Calculated properties

ScPtAgIn [F4̄3m] by MACE-MPA-0 (machine-learned potential) (remark: without LO-TO splitting) → highest phonon wavenumber at q = 0 (without LO–TO splitting) 182 1/cm
Zr₃NiCu₂Al₃ [P6̄2m] by rMS-RPBEl → calculated VBM–CBM gap 0.00 eV
WIr [Cmmm] by HISS+SOC → calculated VBM–CBM gap 0.00 eV
tetragonal KNbO₃, +2% uniaxial strain along [001] by r2SCAN+D3(BJ)-ATM → atomic volume 13.0 Å³ per atom; vs measured: unstrained KNbO3 (P4mm): volume 12.98 Å³/atom (diffraction)
MgAuZn2 [P4/mmm] by DFT-HSE06 → lowest zone-centre optic mode frequency (negative when imaginary) 80.76 1/cm
Ba₂LuSbO₆ [Fm3̄m] by PET-OMat-S (machine-learned potential) → atomic volume 15.0 Å³ per atom
KNaMg₂Bi₂ [P4mm] by PET-OMat-S (machine-learned potential) → E_form -0.41 eV/atom
K₂Rb₂SeTe [R3m] by DFT-PBEsol → orientationally averaged electronic relative permittivity ε_r,∞ 3.477, directionally averaged long-wavelength refractive index 1.865, birefringence (n_e − n_o) 0.000
Ca₃Cu₂Zn₂P₄ [P3̄m1], -4.5% uniaxial strain along [0001] by MN15 → calculated VBM–CBM gap 2.20 eV
TaNb₆In [Pm3̄] by MS2 → mean density of states in a window of roughly ±0.2 eV centred on E_F 0.929 states/eV per atom
LiAg₃In₂Cl₆ [C2] by HSEsol → calculated VBM–CBM gap 3.35 eV
Cs₂PtF₄Cl₂ [I4/mmm], +2% uniaxial strain along [001] by DFT-PBEsol → lowest zone-centre optic mode frequency (negative when imaginary) 18.73 1/cm, orientationally averaged electronic relative permittivity ε_r,∞ 2.742, directionally averaged long-wavelength refractive index 1.656, birefringence (n_e − n_o) 0.123
LaYO₂F₂ [P4mm] by DFT-r2SCAN → orientationally averaged electronic relative permittivity ε_r,∞ 3.311, directionally averaged long-wavelength refractive index 1.820, birefringence (n_e − n_o) -0.114
Ga₂AlP₂As [Cm], +1.6% uniaxial strain along [100] by DFT-HSE06 → calculated VBM–CBM gap 2.03 eV
Cd₃Ga₃Te₂SeI₃ [P31m] by ωB97X → calculated VBM–CBM gap 5.79 eV
RuPtAl2 [P4/mmm] by DFT-HSE06 → E_form -1.16 eV/atom
Ba3Ti2O7 [I4/mmm] by vdW-DF-C09 (remark: doubtful: it includes the strain energy of another functional's geometry) → E_form -3.43 eV/atom
LaAuZn₂Si [Imm2], on the lattice of LaAuZn2Ge by DFT-r2SCAN → electron-phonon coupling strength λ 0.424, electronic MFP λ_e (T = 300 K) 7.726 nm
CaAl2B2O7 [R32] by DFT-r2SCAN (remark: doubtful) → harmonic mean of the directional hole effective masses 4.458 m0
tetragonal SiS₂ [I4̄2d] by r2SCAN+D3(BJ) (remark: without LO-TO splitting) → highest phonon wavenumber at q = 0 (without LO–TO splitting) 553 1/cm; vs measured: SiS2 (bulk chain structure of edge-sharing tetrahedra, Ibam): highest zone-centre phonon 630 cm⁻¹ (Raman)
MgB₂C₂ [Pnnm], +5.4% shear strain between [010] and [001] by DFT-HSE06 → calculated VBM–CBM gap 2.24 eV
LiFeO₃ [R3̄] by DFT-PBEsol → lowest zone-centre optic mode frequency (negative when imaginary) 204.6 1/cm
Ti₃NiPd₂Ge₃ [Amm2], +1.5% uniaxial strain along [100] by DFT-HSE06 → mean density of states in a window of roughly ±0.2 eV centred on E_F 0.299 states/eV per atom, energy relative to the unstrained structure 1.401 meV atom⁻¹, σ_uniaxial (tensile > 0) 2.039 GPa
B2 FeSi, at 3 GPa by DFT-PBEsol (remark: without LO-TO splitting) → highest phonon wavenumber at q = 0 (without LO–TO splitting) 341 1/cm; vs measured: FeSi (cubic B20, P213) at ambient pressure: highest zone-centre phonon 454 cm⁻¹ (single crystal, 4 K, far-infrared reflectivity)